DFT (r2SCAN) predicts that Au_Cd (next to 4 S) in Mg2Cd3S4Te in #119 (1/15 substitution) has a unit-cell parameter a of 4.211 angstrom, a c-axis lattice parameter of 29.14 angstrom, an avg. dopant–NN distance (4 neighbors) of 2.524 angstrom and a change in average atomic volume of -0.446 %.

N12-SX predicts that a (11-20) slab of InAl3P2Sb2 in #160 (10.5 Å thick layer) has a calculated minimum direct band gap of 1.578 eV.

hybrid DFT (HSE06) gives a (10-10) slab of ZrPd2Sb (zirconium palladium antimonide) in #194 (7.7 Å thick layer) a DOS near EF (about ±0.2 eV) of 0.338 states/eV per atom.

hybrid DFT (HSE06) predicts that Cs4Co2Se3SF2 in #8 (remark: doubtful) has an average electron effective mass of 0.95 m_e.

DFT (r2SCAN) gives V_N^{×} in Ti3ZnCN in #164 (simulation box of 48 atoms) a DOS near EF (about ±0.4 eV) of 0.473 states/eV per atom.

N12 gives Pt substituting for Zn in wurtzite ZnO in P63mc (1 in 18) a calculated largest Eg near the Fermi energy of 0.451 eV and a calculated HOMO-LUMO gap of 0.451 eV. When undoped ZnO (P63mc) is measured, the band gap is 3.24 eV (powder, diffuse reflectance).

hybrid DFT (HSE06) gives a (11-20) slab of MgZrO3 (magnesium zirconium oxide) in #148 (10.7 Å thick layer) an ionization potential of 7.32 eV.

DFT (r2SCAN) predicts that Si_Pd^{×} in Ti2PdSi2 (titanium palladium silicide) in #127 (simulation box of 30 atoms) has a mean radial displacement of the defect's first coordination shell (positive outward) of 0.054 angstrom and a maximum displacement of a host atom from its unrelaxed position of 0.105 angstrom.

hybrid DFT (HSE06) predicts that H_i^{×} in Mo2CSi in #187 (simulation box of 36 atoms) has a DOS near EF (about ±0.4 eV) of 0.300 states/eV per atom.

DFT (PBEsol) predicts that Cl substituting for F (site 1 of 3) in CuZnF5 in C2/c (1 in 20) (remark: not the ground state; doubtful) has an energy of substitution of 1.68 eV.

r2SCAN-L gives a (101) slab of Zr-Ni-Ga compound Zr4NiGa in #124 (8.2 Å thick layer) a WF of 3.54 eV.

DFT (r2SCAN) predicts that the (11-20) surface of BaCuZn2 in R3m (8.6 Å film) has a mean nearest-neighbour distance of 2.661 angstrom, a slab thickness between the outermost nuclei of 7.376 angstrom and a minimum interatomic distance of 2.448 angstrom.

hybrid DFT (HSE06) gives a (010) slab of In2AlNP2 in #44 (7.9 Å thick layer) an ionization potential of 4.88 eV.

hybrid DFT (HSE06) gives a (110) film of CrTi2Te4 (about 7 Å thick (on the ordered crystal's own axes), with Se for the outermost Te) (remark: doubtful) a magnetic moment per atom of 0.57 μB/atom.

DFT (r2SCAN) gives v_V^{×} in V2W2CN3 in #42 (simulation box of 24 atoms) a mean radial displacement of the defect's first coordination shell (positive outward) of 0.067 angstrom and a maximum displacement of a host atom from its unrelaxed position of 0.085 angstrom.

rSCAN predicts that the Mn-Re-Al compound MnReAl in #107 has a calculated energy band gap of 0.00 eV.

AM05 gives V_Ga^{×} (site 2 of 4) in Ga6AsSb5 in #146 (24-atom cell, μi = μi(pure element)) (remark: doubtful: it includes the strain energy of another functional's geometry) an E_f of 1.79 eV.

MACE-MPA-0 (machine-learned potential) gives the Au-Ag-Zn compound Au3AgZn4 in #166 (remark: without LO-TO splitting) a highest phonon wavenumber at q = 0 (without LO–TO splitting) of 144 1/cm.

DFT (r2SCAN) gives a (010) slab of Ta-Mo compound Ta3Mo in #71 (9.2 Å thick layer) a WF of 4.77 eV.

r2SCANh predicts that AgGaSSe in #24 has a calculated largest Eg near the Fermi energy of 1.861 eV and a calculated HOMO-LUMO gap of 1.861 eV. Experiment gives AgGaSSe (alloy, I-42d) a band gap of 2.33 eV (nanostructure, UV-vis absorption edge extrapolation).

PET-MAD-S 1.6 (machine-learned potential) predicts that a neutral In vacancy in rock-salt InAs in Fm-3m (32-atom cell, As-rich) has an E_f of 1.55 eV.

DFT (PBEsol) gives the (100) surface of SrLa4Se5 in I4/mmm (8.5 Å film) a WF of 2.45 eV.

DFT (LDA) gives the Ti-Fe-In compound TiFe2In in #123 a magnetic moment per atom of 0.16 μB/atom.

mBJ predicts that In_Ge in Sr3GeO5 in #140 (1/4 substitution) has a net μ_spin per cell of 1 Bohr magnetons and a max. atomic spin moment ms of 0.241 Bohr magnetons.

AM05 predicts that AlB2N3 in #6 has a calculated largest Eg near the Fermi energy of 3.130 eV and a calculated HOMO-LUMO gap of 3.130 eV.

DFT (r2SCAN) predicts that Pb_As in ScPd4As2 (scandium palladium arsenide) in #136 (1/8 substitution) has a DOS near EF (about ±0.4 eV) of 0.546 states/eV per atom.

HSE12 gives a (001) slab of pyroxene SrCoGe2O6 (5.3 Å thick layer) a magnetic moment per atom of 0.30 μB/atom.

DFT (PBEsol) predicts that Heusler FeCo2Ga has a DOS near EF (about ±0.4 eV) of 0.487 states/eV per atom, a near-EF spin polarization of -9.28 % and a max. atomic spin moment ms of 2.764 Bohr magnetons.

PET-OMat-S (machine-learned potential) gives MgPt2Ga in P63/mmc a lowest q = 0 optical phonon frequency ν_opt (minus sign if imaginary) of 49.14 1/cm.

vdW-DF3-opt2 gives the (001) surface of YAu2 in I4/mmm (17.9 Å film) a γ_surf of 1.41 J/m^2.

DFT (LDA) gives a neutral B interstitial in Ti2InN in R3m (28-atom cell) a DOS near EF (about ±0.4 eV) of 0.531 states/eV per atom.

DFT (PBEsol) predicts that Br_Cl (site 1 of 2) in Na2CaGeCl6 in #146 (1/24 substitution) has a calculated largest Eg near the Fermi energy of 3.863 eV and a calculated HOMO-LUMO gap of 3.863 eV.